Calculated properties

We ran PET-OMat-S (machine-learned potential) on Ni9ZnSn2 [P4/mmm] and found that its mean atomic volume is 12.4 Å³/atom. When La₃MgO [Pm3̄m] (at a pressure of 2 GPa) is calculated with PET-OMAD-S (machine-learned potential), the mean atomic volume is 25.5 Å³/atom. When C5H5N3O [P-1] (at 4 GPa) is calculated with MACE-MPA-0+D3(BJ) (machine-learned potential), the mean atomic volume is 8.4 Å³/atom. Measurements on C5H5N3O (P-1) at ambient pressure find a volume of 9.62 Å³/atom (122 K, diffraction). When pentaniobium trisilicide [I4/mcm] is calculated with DFT-PBEsol, the mean atomic volume is 15.8 Å³/atom. Experimentally, Nb5Si3 (I4/mcm) has a volume of 16.03 Å³/atom (diffraction). We ran DFT-PBEsol on OScSi [R3̄m] and found that its mean atomic volume is 14.4 Å³/atom. When BrMgSbTe₂ [C2/m] is calculated with PET-OMAD-S (machine-learned potential), the mean atomic volume is 30.9 Å³/atom. When C12H16Cl2CuN4O2 [P-1] is calculated with HSE06+D3(BJ), the mean atomic volume is 9.9 Å³/atom. In experiments on it, the volume is 10.06 Å³/atom (123 K, diffraction). When BaAg2Ga3 [P6/mmm] is calculated with r2SCAN+SOC, the mean atomic volume is 21.4 Å³/atom. We ran r2SCAN+D3(BJ) on C₁₂H₁₂N₂Te₂ [P1̄] (uniaxial strain ∥ [001]: +2.4%) and found that its mean atomic volume is 11.3 Å³/atom. In experiments on unstrained C12H12N2Te2 (P-1), the volume is 11.63 Å³/atom (93 K, diffraction). We ran SevenNet-0 (machine-learned potential) on CsBe4Bi3 [P4/mmm] and found that its mean atomic volume is 25.2 Å³/atom. We ran rVV10 on C₁₆H₄Cl₄As₄ [P1̄] (at a pressure of 1.5 GPa) and found that its mean atomic volume is 14.0 Å³/atom. We ran DFT (r2SCAN) on ε-indium sulfide and found that its mean atomic volume is 22.3 Å³/atom. Experiment gives In2S3 (R-3c) a volume of 21.83 Å³/atom (diffraction). When Ga4As3F3 [Cm] is calculated with DFT-PBEsol, the mean atomic volume is 18.6 Å³/atom. We ran optPBE-vdW on AlMn₂ [I4/mmm] (biaxially strained by -1% in the (110) plane) and found that its mean atomic volume is 11.5 Å³/atom. We ran r2SCAN+rVV10 on MnGeO2 [Cmc21] (-2% biaxial strain in the (010) plane) and found that its mean atomic volume is 12.9 Å³/atom. When CaGe₂MgP₄ [I4̄] is calculated with DFT-PBEsol (remark: doubtful: it relaxed to a cell whose proportions differ from the given one's by over 8%), the mean atomic volume is 22.1 Å³/atom. We ran DFT-PBEsol on As₃GaIn₂ [I4/mmm] and found that its mean atomic volume is 21.3 Å³/atom. We ran vdW-DF2 on RbSbTe₂ [R3m] and found that its mean atomic volume is 42.5 Å³/atom. We ran DFT (r2SCAN) on CaHgAl4Ge2 [R-3m] and found that its mean atomic volume is 21.0 Å³/atom. When AuCu₃InNi [P3m1] is calculated with DFT (r2SCAN), the mean atomic volume is 13.8 Å³/atom. We ran DFT (r2SCAN) on NbSn3S5Se3 [Cm] and found that its mean atomic volume is 24.8 Å³/atom. We ran MACE-MPA-0 (machine-learned potential) on 8H-zinc sulfide (biaxially strained by -2.4% in the (112̄0) plane) and found that its mean atomic volume is 19.7 Å³/atom. Experimentally, unstrained ZnS (8-layer polytype, P63mc) has a volume of 19.71 Å³/atom (diffraction). We ran MACE-MPA-0 (machine-learned potential) on ilmenite-type CuO₃V [R3̄] (uniaxial strain ∥ [0001]: +1.5%) and found that its mean atomic volume is 10.6 Å³/atom. When F₄INO [I4cm] (at a pressure of 1 GPa) is calculated with r2SCAN+D3(BJ), the mean atomic volume is 14.9 Å³/atom. When LaGaO3 [Pm-3m] is calculated with DFT (r2SCAN), the mean atomic volume is 11.7 Å³/atom. Measurements on LaGaO3 (Pnma) find a volume of 11.78 Å³/atom (diffraction). We ran rev-vdW-DF2 on fluorite-type PtSn₂ and found that its mean atomic volume is 24.0 Å³/atom. Experiment gives it a volume of 22.19 Å³/atom (diffraction). We ran GFN1-xTB (tight binding) on CGe₃Si₂ [P3m1] (at a pressure of 8 GPa) and found that its mean atomic volume is 18.3 Å³/atom. We ran hybrid DFT (HSE06) on Ag₂Li₂S₄Ti [I4̄2m] (uniaxial strain ∥ [001]: -1%) and found that its mean atomic volume is 21.2 Å³/atom. When C₃H₉BrSn [P2₁/m] is calculated with r2SCAN+D3(BJ), the mean atomic volume is 12.2 Å³/atom. When In3Ga4P4As3 [R3m] (-4.5% biaxial strain in the (0001) plane) is calculated with DFT-PBEsol, the mean atomic volume is 21.9 Å³/atom. We ran DFT-PBEsol on Fe3Al [I4/mmm] and found that its mean atomic volume is 11.3 Å³/atom. When C₁₈H₁₂Br₄ [P1̄] (biaxially strained by +1.2% in the (001) plane) is calculated with rVV10, the mean atomic volume is 12.7 Å³/atom.